DFT results

PBEsol predicts that InGa₂AsSb₂ (space group #8) (+0.8% [100] uniaxial strain) has a lattice constant a of 14.45 angstrom, a unit-cell parameter b of 4.311 angstrom, a unit cell dimension c of 12.16 angstrom, a theoretical density of 5.555 g/cm^3, a mean nearest-neighbour distance of 2.569 angstrom and a d_min(Sb–first shell) of 2.617 angstrom. PBEsol gives 15R-ZnS (space group #160) (-1.2% [11-20] uniaxial strain) a lattice constant a of 3.789 angstrom, a unit cell dimension c of 46.58 angstrom, a theoretical density of 4.226 g/cm^3, a mean nearest-neighbour distance of 2.314 angstrom, a d_min(S–first shell) of 2.314 angstrom and a maximum first-shell S–neighbour separation r_max of 2.323 angstrom. Experimentally, unstrained ZnS (15R, R3m) has a = 3.82, c = 46.8 Å (hexagonal axes). Experimentally, unstrained ZnS (phase not stated) has a density of 4.079 g/cm³ (300 K). PBEsol predicts that CoNi4Si10 (space group Immm) has a lattice constant a of 3.797 angstrom, a unit-cell parameter b of 5.352 angstrom, a unit cell dimension c of 18.96 angstrom, a theoretical density of 4.952 g/cm^3, a mean nearest-neighbour distance of 2.305 angstrom and a d_min(Si–first shell) of 2.293 angstrom. PBE+U gives VS₂O₆ (space group #14) a lattice constant a of 5.068 angstrom, a unit-cell parameter b of 7.222 angstrom, a unit cell dimension c of 8.947 angstrom and a conventional unit-cell parameter β of 123.7 deg. PBE+U predicts that Sr₂FeGaO₅ (space group #69) has a lattice constant a of 7.934 angstrom, a unit-cell parameter b of 8.172 angstrom and a unit cell dimension c of 15.64 angstrom. r2SCAN predicts that ZrNb2N3 (space group Immm) (-2% biaxial strain in the (001) plane) has a lattice constant a of 3.089 angstrom, a unit-cell parameter b of 4.351 angstrom, a unit cell dimension c of 9.821 angstrom, a theoretical density of 8.029 g/cm^3, a mean nearest-neighbour distance of 2.183 angstrom and a d_min(Zr–first shell) of 2.175 angstrom. PBEsol gives GaAlAsSb (space group #160) (+1% [0001] uniaxial strain) a lattice constant a of 4.164 angstrom, a unit cell dimension c of 20.71 angstrom, a theoretical density of 4.700 g/cm^3, a mean nearest-neighbour distance of 2.521 angstrom, a d_min(As–first shell) of 2.484 angstrom and a maximum first-shell As–neighbour separation r_max of 2.521 angstrom. r2SCAN predicts that TiTaVSi₆ (space group #3) has a lattice constant a of 4.662 angstrom, a unit-cell parameter b of 6.480 angstrom, a unit cell dimension c of 4.687 angstrom, a theoretical density of 6.050 g/cm^3, a mean nearest-neighbour distance of 2.515 angstrom and a conventional unit-cell parameter β of 119.7 deg. PBEsol gives monoclinic TcO₂ a lattice constant a of 5.438 angstrom, a unit-cell parameter b of 4.753 angstrom, a unit cell dimension c of 5.500 angstrom, a theoretical density of 6.907 g/cm^3, a mean nearest-neighbour distance of 1.943 angstrom and a conventional unit-cell parameter β of 118.5 deg. As measured, it has a = 5.692, b = 4.762, c = 5.523 Å (powder, 298 K, combined synchrotron X-ray and neutron Rietveld refinement, on the paper's own axes) and a density of 6.9 g/cm³. PBEsol gives W₅GeSi₂ (space group #46) (biaxially strained by -1.2% in the (100) plane) a lattice constant a of 5.005 angstrom, a unit-cell parameter b of 9.543 angstrom, a unit cell dimension c of 9.555 angstrom, a theoretical density of 15.25 g/cm^3, a mean nearest-neighbour distance of 2.503 angstrom and a d_min(W–first shell) of 2.484 angstrom. PBEsol predicts that rutile-type RuO₂ (biaxially strained by -2.4% in the (001) plane) has a lattice constant a of 4.361 angstrom, a unit cell dimension c of 3.148 angstrom, a theoretical density of 7.380 g/cm^3, a mean nearest-neighbour distance of 1.904 angstrom, a d_min(Ru–first shell) of 1.904 angstrom and a maximum first-shell Ru–neighbour separation r_max of 1.967 angstrom. Measurements on unstrained RuO2 (rutile, P42/mnm) find a density of 6.97 g/cm³. Measurements on unstrained RuO2 (tetragonal, P42/mnm) find a = 4.51, c = 3.11 Å. PBEsol predicts that GaAlO₃ (space group #8) (biaxially strained by -0.75% in the (100) plane) has a lattice constant a of 12.16 angstrom, a unit-cell parameter b of 2.961 angstrom, a unit cell dimension c of 5.680 angstrom, a theoretical density of 4.834 g/cm^3, a mean nearest-neighbour distance of 1.823 angstrom and a d_min(O–first shell) of 1.772 angstrom. PBE predicts that TaNbC (space group #164) (biaxially strained by +0.75% in the (11-20) plane) has a lattice constant a of 3.145 angstrom, a unit cell dimension c of 10.02 angstrom, a theoretical density of 11.13 g/cm^3, a mean nearest-neighbour distance of 2.196 angstrom, a d_min(C–first shell) of 2.192 angstrom and a maximum first-shell C–neighbour separation r_max of 2.217 angstrom. r2SCAN gives Ti₃TaSi₈ (space group #21) a lattice constant a of 8.247 angstrom, a unit-cell parameter b of 8.544 angstrom, a unit cell dimension c of 4.796 angstrom, a theoretical density of 5.397 g/cm^3 and a mean nearest-neighbour distance of 2.530 angstrom. PBE gives Pd₂HgAg (space group #12) (biaxially strained by +2% in the (010) plane) a lattice constant a of 9.536 angstrom, a unit-cell parameter b of 2.924 angstrom, a unit cell dimension c of 5.143 angstrom, a theoretical density of 12.30 g/cm^3, a mean nearest-neighbour distance of 2.878 angstrom and a d_min(Ag–first shell) of 2.883 angstrom. PBE gives Ca₅Ni₉P₇ (space group #174) a lattice constant a of 9.958 angstrom and a unit cell dimension c of 3.788 angstrom. PBEsol predicts that TiWCo₄ (space group #216) has a lattice constant a of 6.536 angstrom, a theoretical density of 11.12 g/cm^3 and a mean nearest-neighbour distance of 2.440 angstrom. PBEsol gives NaAgH₂O₂ (space group #18) a lattice constant a of 6.394 angstrom, a unit-cell parameter b of 6.780 angstrom, a unit cell dimension c of 2.948 angstrom, a theoretical density of 4.284 g/cm^3, a mean nearest-neighbour distance of 1.390 angstrom and a d_min(Na–first shell) of 2.298 angstrom. r2SCAN+rVV10 predicts that GeBiGa3Te7 (space group P3m1) has a lattice constant a of 4.100 angstrom, a unit cell dimension c of 23.62 angstrom, a theoretical density of 6.683 g/cm^3, a mean nearest-neighbour distance of 2.839 angstrom, a d_min(Ga–first shell) of 2.717 angstrom and a maximum first-shell Ga–neighbour separation r_max of 3.058 angstrom. PBEsol gives ZrTaN2 (space group R-3m) (at 6 GPa) a lattice constant a of 3.134 angstrom, a unit cell dimension c of 15.35 angstrom, a theoretical density of 11.46 g/cm^3, a mean nearest-neighbour distance of 2.198 angstrom and a mean Ta-site bond distance (CN = 6) of 2.180 angstrom. PBE gives Pb₂FeNbO₆ (space group #123) a lattice constant a of 3.988 angstrom, a unit cell dimension c of 8.203 angstrom, a theoretical density of 8.391 g/cm^3, a mean nearest-neighbour distance of 2.131 angstrom, a d_min(Pb–first shell) of 2.682 angstrom and a maximum first-shell Pb–neighbour separation r_max of 3.049 angstrom. Measurements on PbNb0.5Fe0.5O3 (alloy, rhombohedral perovskite, R3m) find a density of 8.47 g/cm³ (ceramic, 298 K, X-ray density, X-ray diffraction). LDA gives Cd6S3Se2Te (space group Cm) (+1% uniaxial strain along [100]) a lattice constant a of 15.77 angstrom, a unit-cell parameter b of 4.209 angstrom, a unit cell dimension c of 9.988 angstrom, a theoretical density of 5.496 g/cm^3, a mean nearest-neighbour distance of 2.544 angstrom and a d_min(Cd–first shell) of 2.490 angstrom. PBE predicts that CoIn₃Cu₂ (space group #99) (pressure: 1.5 GPa) has a lattice constant a of 3.081 angstrom, a unit cell dimension c of 11.31 angstrom, a theoretical density of 8.207 g/cm^3, a mean nearest-neighbour distance of 2.692 angstrom and a mean In-site bond distance (CN = 12) of 3.152 angstrom. LDA gives MgGeO₃ ilmenite (+0.75% [11-20] uniaxial strain) a lattice constant a of 4.919 angstrom, a unit cell dimension c of 13.59 angstrom, a theoretical density of 5.048 g/cm^3, a mean nearest-neighbour distance of 1.888 angstrom, a d_min(Ge–first shell) of 1.858 angstrom and a maximum first-shell Ge–neighbour separation r_max of 1.952 angstrom. Experimentally, unstrained MgGeO3 (R-3) has a = 4.937, c = 13.741 Å (298 K, X-ray powder diffraction). Experimentally, unstrained MgGeO3 (ilmenite, R-3) has a density of 4.97 g/cm³.